{"compound": "BaCaFeNbO₆", "space_group": "F4̄3m, No. 216", "system": "same cell size and shape as SrCaFeNbO₆", "method": "HSE06", "largest local magnetic moment (spin contribution) [Bohr magnetons]": 4.054}
{"compound": "CoSi", "space_group": "P63/mmc", "method": "LDA", "remark": "doubtful: it includes the strain energy of another functional's geometry", "structural energy difference relative to the P213 form [meV/atom]": 267.5}
{"compound": "ZrPI", "space_group": "P3m1, No. 156", "method": "PBE+D3(BJ)", "compression modulus [GPa]": 33}
{"compound": "Pb3BPO3", "space_group": "P63/mmc", "method": "SevenNet-0 (machine-learned potential)", "softest optical mode frequency at q = 0 (negative if unstable) [cm⁻¹]": -35.02}
{"compound": "scandium niobate (ScNbO₄)", "space_group": "Cmmm, No. 65", "method": "MACE-MPA-0 (machine-learned potential)", "volume per atom [A^3/atom]": 12.3}
{"compound": "RuCrCl6", "system": "sheet", "method": "HSE06", "remark": "doubtful", "total magnetic moment per atom [μB per atom]": 0.25}
{"compound": "aluminum phosphate (AlPO₄)", "space_group": "I4̄, No. 82", "lab value": "volume 12.94 Å³/atom (diffraction)", "method": "PET-MAD-S 1.6 (machine-learned potential)", "volume per atom [A^3/atom]": 15.5}
{"compound": "CoCu2Al", "space_group": "P4mm", "method": "PET-OMat-S (machine-learned potential)", "ΔE_f [eV/atom]": -0.15}
{"compound": "Nb2Ti2Se5Te3", "space_group": "Pm", "method": "LDA", "remark": "doubtful: it includes the strain energy of another functional's geometry", "ΔE_f [eV/atom]": -0.80}
{"compound": "NaCuCdTe₂", "space_group": "P4̄m2, No. 115", "method": "PET-OMat-S (machine-learned potential)", "volume per atom [A^3/atom]": 29.1}
{"compound": "gamma-InSe", "space_group": "R3m", "lab value": "band gap 1.26 eV (γ, single crystal, 300 K, direct)", "method": "HSE06@PBE", "calculated E_g [eV]": 0.85}
{"compound": "MgYGaSnN4", "space_group": "Pm", "method": "r2SCAN", "effective mass of electrons [m₀]": 0.19}
{"compound": "niobium phosphide (NbP)", "space_group": "P6̄m2, No. 187", "lab value": "NbP (non-centrosymmetric body-centred tetragonal (NbAs type), I41md): highest zone-centre phonon 389.2 cm⁻¹ (single crystal, 300 K, polarized micro-Raman)", "method": "PBEsol", "remark": "without LO-TO splitting", "top zone-centre optical mode [cm⁻¹]": 370}
{"compound": "hexagonal gallium nitride", "system": "(0001) in-plane biaxial strain of +1.5%", "lab value": "unstrained GaN (P63mc): highest zone-centre phonon 692 cm⁻¹ (300 K, inelastic x-ray scattering)", "method": "r²SCAN+D3(BJ)-ATM", "remark": "without LO-TO splitting", "top zone-centre optical mode [cm⁻¹]": 690}
{"compound": "TiSi5N8", "space_group": "R-3m", "method": "LDA", "remark": "doubtful: it includes the strain energy of another functional's geometry", "ΔE_f [eV/atom]": -1.38}
{"compound": "Hg₃S₂Se", "space_group": "C2, No. 5", "method": "PBE+D3(BJ)", "compression modulus [GPa]": 25}
{"compound": "fluorite-type nickel disilicide", "method": "MACE-MPA-0 (machine-learned potential)", "longitudinal wave velocity of the polycrystalline aggregate [km/s]": 6.983, "transverse sound velocity v_t of the polycrystalline aggregate [km/s]": 3.250, "Debye temperature from elastic constants [K]": 458.0}
{"compound": "chlorine trifluoride (ClF₃)", "space_group": "Cmc2₁, No. 36", "method": "SCAN", "calculated direct band gap [eV]": 3.072}
{"compound": "InGaNAs", "space_group": "P3m1, No. 156", "system": "+3.6% [11̄00] uniaxial strain, lateral dimensions fixed", "method": "AM05", "density of states at the Fermi level [states/eV per atom]": 0.286, "E(ε) − E(0) [meV/atom]": 4.905, "uniaxial normal stress (compression negative) [GPa]": 2.189}
{"compound": "delta′-niobium nitride", "system": "(0001) in-plane biaxial strain of +0.5%", "method": "r2SCAN", "DOS within ~0.2 eV of E_F [states/eV per atom]": 0.179, "mean Fermi velocity ⟨v_F⟩ [10⁵ m/s]": 4.616, "E(ε) − E(0) [meV/atom]": 1.174, "mean in-plane stress (negative in compression) [GPa]": 3.703}
{"compound": "ordered SnS₁.₅Se₀.₅", "space_group": "P3̄m1, No. 164", "method": "PBE+D3(BJ)", "remark": "doubtful: it relaxed to a cell whose proportions differ from the given one's by over 8%", "ΔE_f [eV/atom]": -0.24}
{"compound": "NaBiO2", "space_group": "P63/mmc", "method": "MACE-MPA-0 (machine-learned potential)", "ΔE_f [eV/atom]": -1.29}
{"compound": "zircon-type LuPO4", "space_group": "I41/amd", "lab value": "formation enthalpy -1956 kJ/mol (powder, 298.15 K, oxide-melt solution calorimetry)", "method": "SevenNet-l3i5 (machine-learned potential)", "ΔE_f [eV/atom]": -3.06}
{"compound": "Zr3Hf5Si8", "space_group": "Pmm2", "system": "at 2 GPa", "method": "PBE", "volume per atom [A^3/atom]": 17.7}
{"compound": "InBSb2", "space_group": "P3m1", "method": "PET-OMat-S (machine-learned potential)", "remark": "without LO-TO splitting", "top zone-centre optical mode [cm⁻¹]": 484}
{"compound": "Sn4Ge2Se3Te3", "space_group": "P2/m", "method": "LDA", "remark": "without LO-TO splitting", "top zone-centre optical mode [cm⁻¹]": 174}
{"compound": "Pd₅NiGeSi₂", "space_group": "Amm2, No. 38", "method": "BLYP", "calculated E_g [eV]": 0.00}
{"compound": "ordered Si₃.₅Ge₁.₅C₂", "space_group": "Cm, No. 8", "system": "-1.5% [001] uniaxial strain", "method": "PBE", "DOS within ~0.4 eV of E_F [states/eV per atom]": 0.116, "E(ε) − E(0) [meV/atom]": 1.396, "uniaxial normal stress (compression negative) [GPa]": -2.079}
{"compound": "Pb₂TiSnO₆", "space_group": "Fm3̄m, No. 225", "method": "PBE", "calculated E_g [eV]": 2.62}
{"compound": "cobalt aluminide (CoAl)", "space_group": "R3̄m, No. 166", "system": "treated as non-magnetic", "lab value": "CoAl (B2, Pm-3m): density 6.14 g/cm³ (from lattice parameters)", "method": "PBE", "a-axis lattice constant [Å]": 2.697, "cell length c [Å]": 11.64, "density [g/cc]": 5.833, "⟨d_NN⟩ [Å]": 2.488}
{"compound": "YHF", "space_group": "F4̄3m, No. 216", "system": "under 12 GPa", "method": "LDA", "volume per atom [A^3/atom]": 11.2}
{"compound": "Al₃As₂Sb", "space_group": "P3m1, No. 156", "method": "PBEsol", "remark": "doubtful", "effective mass of electrons [m₀]": 0.10}